Calculated properties

Task: estimate the r2SCAN meta-GGA result for CuAu-ordered GaSb₀.₅As₀.₅ (space group P-4m2) (biaxially strained by +0.75% in the (100) plane).
Answer: energy relative to the unstrained cell 1.224 meV/atom and mean in-plane stress, positive in tension 1.005 GPa

Q: What does RPBE give for SrCo₂CO (space group Fmmm) (remark: doubtful: it includes the strain energy of another functional's geometry)?
A: The formation energy is -0.40 eV/atom.

Task: estimate the DFT (PBE) result for FeB-type TiSi (space group Pnma) (at 4 gigapascals).
Answer: longest distance from Si to its first shell of neighbours 2.743 Å and change in volume -2.584 %

Task: estimate the DFT (PBEsol) result for ordered Si₀.₅Ge₀.₂₅Sn₀.₂₅ (space group Cm) (-1% axial strain in the [100] direction).
Answer: lattice constant a 17.54 Å, lattice constant b 4.015 Å, lattice constant c 8.266 Å, density 4.356 g/cm³, mean distance to the nearest neighbour 2.428 Å and shortest distance from Si to its first shell of neighbours 2.331 Å

Q: What does DFT (PBEsol) give for YAl2Cu3O6 (space group C2/m)?
A: The density is 5.200 g/cm³, the mean distance to the nearest neighbour is 1.884 Å, the lattice constant a is 5.291 Å, the lattice constant b is 9.175 Å, the lattice constant c is 5.919 Å and the β of the conventional cell is 107.3 °.

Q: What does r2SCAN meta-GGA give for Ta6CN2 (space group C2/m)?
A: The shortest distance from Ta to its first shell of neighbours is 2.178 Å and the longest distance from Ta to its first shell of neighbours is 2.187 Å.

Q: What does r2SCAN meta-GGA give for CsCl-type MnZn (biaxially strained by +1.6% in the (001) plane)?
A: The density of states within about 0.4 eV of the Fermi level is 0.391 states/eV per atom, the largest spin moment on one atom is 3.831 μB, the energy relative to the unstrained cell is 0.539 meV/atom and the mean in-plane stress, positive in tension is 0.549 GPa.
Experimentally, unstrained Mn0.50Zn0.50 (alloy, β1, CsCl type, Pm-3m) has an ordered moment of 3.4 μB (for Mn, canted, total Mn moment, neutron diffraction).

Task: estimate the PW91 result for face-centered cubic Co.
Answer: net magnetic moment 1.67 μB/atom
As measured, Co (Fm-3m) has a saturation moment per atom of 1.7 μB (close-packed cubic).

Q: What does HSE06@PBE give for ordered Cd₀.₂₅Zn₀.₇₅O (space group Cm)?
A: The computed smallest direct gap is 1.956 eV.
As measured, Cd0.25Zn0.75O (alloy, P63mc) has a band gap of 2.46 eV (film, near-band-edge luminescence).

Task: estimate the DFT-LDA result for ordered Mg₀.₇₅Cd₀.₁₂₅Zn₀.₁₂₅Se (space group Cmmm) (biaxially strained by -0.5% in the (100) plane).
Answer: computed band gap 0.24 eV

Q: What does PBE0@PBE give for laffittite (AgHgAsS₃)?
A: The computed smallest direct gap is 2.910 eV.
Measurements on it find an optical gap of 1.9 eV (at an unstated temperature).

Q: What does LAK give for HfNiSi2 (space group P4/mmm)?
A: The formation energy is -0.27 eV/atom.